- YbYIr$_4$ (space group F$\bar{4}$3m, no. 216): r2SCAN largest site-resolved magnetic moment 0.38 Bohr magnetons, μ$_{0M}$ 0.00 T, spin polarization ratio at the Fermi energy (absolute value) 0.0 %, energy by which FM order is favored over the best competing order -12 meV per magnetic atom
- LaCu$_3$PO (space group P4/nmm, no. 129): r2SCAN+rVV10, from the Fermi surface average plasma frequency 3.53 eV
- NaLiNb$_2$O$_6$ (space group R3, no. 146): PBE0 average volume per atom 11.4 Å³ per atom
- BiSbOS$_2$ (space group P4/nmm, no. 129): r2SCAN+rVV10 average volume per atom 20.8 Å³ per atom
- Li$_4$H$_3$ (space group P4/mmm, no. 123): rev-vdW-DF2 magnetic moment 0.00 μB per atom
- LiB3O5 (space group I-42d): r2SCAN+rVV10 average volume per atom 12.7 Å³ per atom; vs measured: LiB3O5 (Pna21): volume 9.06 Å³/atom (298 K, diffraction)
- La$_2$YbS$_4$ (space group I$\bar{4}$2d, no. 122): r2SCAN theoretical bandgap 0.41 eV
- Sr2InTaO6 (space group I4/m): HSE06 (remark: without LO-TO splitting) highest phonon wavenumber at q = 0 (without LO–TO splitting) 841 cm⁻¹